{"compound": "LiCl", "space_group": "P63mc", "method": "HSE06 hybrid DFT", "average volume per atom [Å³/atom]": 20.6, "experiment": "LiCl (Fm-3m): volume 17.00 Å³/atom (diffraction)"}
{"compound": "NaCaLuF6", "space_group": "P3", "method": "HSEsol", "average volume per atom [Å³/atom]": 11.6}